rhombohedral Li$_{2}$O$_{6}$SbTa (R$\bar{3}$) | DFT-PBE | calculated band gap: 2.96 eV
monoclinic HfN$_{4}$Si$_{2}$ (P2$_{1}$/m) | PBE0@PBE | calculated band gap: 4.30 eV
villiaumite (FNa), -2% (001) biaxial strain | GW (G0W0 from PBE) | calculated band gap: 11.09 eV [lab value: unstrained FNa (Fm-3m): band gap = 11.5 eV]
orthorhombic Pt$_{2}$Rh (Immm) | DFT-r2SCAN | calculated band gap: 0.00 eV
Na3Sb (Pmm2), on the lattice of Ag3Sb | WC | calculated band gap: 0.00 eV [lab value: Na3Sb (hexagonal, Na3As type, P63/mmc): band gap = 1.1 eV (n-type)]
rhombohedral GeHfN$_{8}$Si$_{4}$ (R3m) | GFN1-xTB (tight binding) | calculated band gap: 1.84 eV
monoclinic O$_{9}$Pb$_{3}$TiZr$_{2}$ (Pm) | DFT-HSE06 | calculated band gap: 3.97 eV
Ta2NbMoCo8 (P3m1) | PW91 | calculated band gap: 0.00 eV
monoclinic PtReS$_{4}$ (P2/m), at 2 gigapascals | rev-vdW-DF2 | calculated band gap: 0.00 eV
tetragonal BiKO$_{6}$Zr$_{2}$ (P4/mmm) | HSE06@PBE | calculated band gap: 3.55 eV
hexagonal BCuSi (P6$_{3}$/mmc), fixed AuBSi cell | DFT-PBEsol | calculated band gap: 0.00 eV
tetragonal BrClCs$_{2}$ (P4/mmm) | GW (G0W0 from PBE) | calculated band gap: 6.64 eV
w-BN (P63mc), -1% biaxial strain in the (10-10) plane | GW (G0W0 from PBE) | calculated band gap: 6.81 eV [lab value: unstrained BN (hexagonal, P63/mmc): band gap = 6.4 eV (approximate)]
tetragonal SeSn$_{4}$Te$_{3}$ (P4/mmm), -4.5% (001) biaxial strain, out-of-plane dimension fixed | DFT-HSE06 (remark: doubtful: the step to a band edge, which was taken from another method's bands, may not hold here) | calculated band gap: 0.00 eV
monoclinic CdO$_{4}$Zn$_{3}$ (Pm) | rSCAN | calculated band gap: 0.75 eV [lab value: CdO4Zn3 (alloy, P63mc): band gap = 2.46 eV (film, near-band-edge luminescence)]
orthorhombic AlCuNi (Pmmm) | DFT (LDA) | calculated band gap: 0.00 eV
cubic Ba$_{2}$GeO$_{6}$Zr (Fm$\bar{3}$m) | DFT (LDA) | calculated band gap: 3.77 eV
LuBa2Cu3O6 (P4/mmm), +2.4% uniaxial strain along [001] | DFT (LDA) | calculated band gap: 0.00 eV
KAsO2 (Pbcm), +2% biaxial strain in the (100) plane | PBE0@PBE | calculated band gap: 5.85 eV
Al3B5N8 (Pmm2), at 8 GPa | DFT (LDA) | calculated band gap: 2.20 eV
2H-AsGa, +0.75% (0001) biaxial strain | DFT-HSE06 | calculated band gap: 1.22 eV [lab value: unstrained AsGa (cubic, F-43m): band gap = 1.42 eV (direct)]
cristobalite-type AsBO$_{4}$, +1.5% (001) biaxial strain | optB86b-vdW | calculated band gap: 4.25 eV
Pt3IrAl4 (R3) | LAK | calculated band gap: 0.00 eV
L12 AuCu3 (Pm-3m), +2.25% shear strain between [110] and [001] | LAK | calculated band gap: 0.00 eV [lab value: unstrained AuCu3 (Pm-3m): band gap = 0 eV (a metal, no gap)]